DFT results

We ran DFT-HSE06 on L12 Ni$_{3}$Al (+3.6% biaxial strain in the (110) plane, other dimensions held) and found that its magnetic moment is 0.32 Bohr magnetons per atom. When unstrained Ni3Al (L12, Pm-3m) is measured, the saturation moment per atom is 0.0575 μB.
We ran PBEsol+SOC on Cl6 N1 O2 Pd1 in #65 (at 1.5 GPa) and found that its magnetic moment is 0.07 Bohr magnetons per atom.
When ErScO2 in R-3m is calculated with MS-B86bl, the magnetic moment is 0.69 Bohr magnetons per atom.
When Co1 Pt1 Zn1 Zr1 in #216 is calculated with DFT-PBEsol, the magnetic moment is 0.24 Bohr magnetons per atom.
We ran SOGGA on Co1 Pd3 in #123 (+1% biaxial strain in the (001) plane) and found that its magnetic moment is 0.74 Bohr magnetons per atom. As measured, unstrained Co1 Pd3 (phase not stated) has a saturation moment per atom of 0.85 μB (extrapolated to 0 K and infinite field, magnetic induction).
When Cu1 Ti1 in #47 (on the lattice of TiIr) is calculated with optB88-vdW, the magnetic moment is 0.49 Bohr magnetons per atom.
When L21 MnCo$_{2}$Ge (at 10 GPa) is calculated with AM05, the magnetic moment is 1.25 Bohr magnetons per atom. In experiments on MnCo2Ge (Fm-3m) at ambient pressure, the saturation moment per atom is 1.245 μB (5 K, SQUID magnetometry).
When Co1 Ga2 Se4 in #121 is calculated with rev-vdW-DF2+U+SOC, the magnetic moment is 0.00 Bohr magnetons per atom.
We ran DFT-PBEsol on Co2 Ge1 S4 in #121 and found that its magnetic moment is 0.00 Bohr magnetons per atom.
We ran DFT-r2SCAN on Ca2 Mg1 O4 V1 in #65 (remark: not the ground state) and found that its magnetic moment is 0.38 Bohr magnetons per atom.
We ran DFT-HSE06 on Cu2MnZrSe4 in Amm2 (on the lattice of Cu2MnZrS4) (remark: doubtful) and found that its magnetic moment is 0.00 Bohr magnetons per atom.
When Mn1 Na2 S1 Sn1 Te3 in #8 is calculated with PBEsol+SOC, the magnetic moment is 0.53 Bohr magnetons per atom.
We ran LDA (VWN) on Hf1 In6 Sc4 Ti1 in #139 (+2.25% biaxial strain in the (001) plane) and found that its magnetic moment is 0.00 Bohr magnetons per atom.
When Hg1 Ni1 Pt4 in #123 is calculated with DFT-HSE06 (remark: doubtful), the magnetic moment is 0.31 Bohr magnetons per atom.
When Ag1 Al1 Ni2 O4 in #121 is calculated with BEEF-vdW, the magnetic moment is 0.50 Bohr magnetons per atom.
When Fe2 Ni1 W1 in #123 (at 5 GPa) is calculated with DFT-PBEsol, the magnetic moment is 0.00 Bohr magnetons per atom.
When Fe1 W3 in #166 is calculated with DFT-PBEsol, the magnetic moment is 0.00 Bohr magnetons per atom.
When Al2 Ru7 in #164 (on the lattice of Fe7Al2) is calculated with DFT-HSE06, the magnetic moment is 0.29 Bohr magnetons per atom.
When NiAs-type CrTe in #194 is calculated with r2SCAN+SOC, the magnetic moment is 2.00 Bohr magnetons per atom. Measurements on CrTe (P63/mmc) find a saturation moment per atom of 1.25 μB (0 K).
When Hf1 O6 Ti1 W1 in #149 is calculated with PBEsol+SOC, the magnetic moment is 0.18 Bohr magnetons per atom.
We ran DFT-r2SCAN on TbRu2B2 in I4/mmm (on the lattice of TbFe2B2) (remark: doubtful: it relaxed to a cell whose proportions differ from the given one's by over 8%) and found that its magnetic moment is 1.24 Bohr magnetons per atom.
We ran r2SCAN+rVV10 on Mn1 O2 Zn1 in #115 and found that its magnetic moment is 1.25 Bohr magnetons per atom.
We ran DFT-HSE06 on Co5 Mn1 in #189 (remark: doubtful: it relaxed to a cell whose proportions differ from the given one's by over 8%) and found that its magnetic moment is 2.34 Bohr magnetons per atom.
When Fe1 Mg1 Pt2 in #123 (+0.5% biaxial strain in the (001) plane) is calculated with rVV10, the magnetic moment is 0.87 Bohr magnetons per atom.
When S2 V1 in #194 is calculated with r2SCAN+D3(BJ)+SOC, the magnetic moment is 0.31 Bohr magnetons per atom.
We ran MN15-L on TiMoS3Se in Cm (on the lattice of TiZrS3Se) and found that its magnetic moment is 0.33 Bohr magnetons per atom.
We ran DFT-PBEsol on Sr2ScRuO6 in Fm-3m (on the lattice of Ba2ScRuO6) and found that its magnetic moment is 0.27 Bohr magnetons per atom.
When Pd2 Pt1 V1 in #123 (-2.4% biaxial strain in the (100) plane, other dimensions held) is calculated with DFT-HSE06, the magnetic moment is 0.35 Bohr magnetons per atom.
When L10 CoPt in #123 (+2.4% uniaxial strain along [110], other dimensions held) is calculated with DFT-PBEsol, the magnetic moment is 1.13 Bohr magnetons per atom. In the lab, unstrained CoPt (P4/mmm) shows a net moment of 1.2 μB/atom.
When Hf2 Se4 Te2 V1 in #156 is calculated with rVV10, the magnetic moment is 0.13 Bohr magnetons per atom.
We ran DFT-HSE06 on Mn1 Ru2 Sn1 in #166 and found that its magnetic moment is 0.00 Bohr magnetons per atom.
We ran DFT-PBEsol on Co3 Si1 in #221 and found that its magnetic moment is 0.28 Bohr magnetons per atom.